Crystal  Space group  System  Method  Volume [Å³/atom]  measured
L12 ScGa3  Pm-3m  -  r2SCAN meta-GGA  17  volume 17.17 Å³/atom (diffraction)
V8CN  P4/mmm  at 9 GPa  MACE-MPA-0 (machine-learned potential)  12  -
ordered In0.5Ga0.5Se  R3m  +4.5% uniaxial strain along [1-100]  PET-OMAD-S+D3(BJ) (machine-learned potential)  25  -
Al5As2Sb3  R3m  -  PET-OMat-S (machine-learned potential)  27  -